Computed values

At the PET-OMat-S (machine-learned potential) level, cubic ZnCd2 [#225] shows a lowest optical phonon at the zone centre (negative if imaginary) of 85.37 cm⁻¹.

At the PBEsol level, monoclinic Ag2CdGeTe2Se2 [#5] shows a bulk modulus of 47 GPa.

According to HISS+SOC, rhombohedral CdPbO3 [#148] has a mean electron mass of 0.21 electron masses.

According to WC, tetragonal RbMg4Sb3 [#123] (8 GPa) (remark: doubtful: the gap is so narrow that the bands may be crossed or inverted) has a calculated band gap of 0.10 eV.

According to rev-vdW-DF2, BaSrSn2N4 [I-4] has an energy of formation of -0.38 eV per atom.

At the r2SCAN level, orthorhombic ScY2N3 [#71] shows a density of 5.377 g/cm³, a mean distance to the nearest neighbour of 2.350 Å, a lattice constant a of 3.370 Å, a lattice constant b of 4.792 Å, a lattice constant c of 10.13 Å and a mean distance from the Y site to its 6 nearest neighbours of 2.410 Å.

At the r2SCAN level, monoclinic AlIn3P3Sb [#6] shows a volume of 26.4 Å³ per atom.

Measurements on WS2 (P63/mmc) at ambient pressure find a volume of 17.68 Å³/atom (diffraction). At the GFN1-xTB (tight binding) level, 2H-WS2 [P63/mmc] (at 2 GPa) shows a volume of 16.6 Å³ per atom.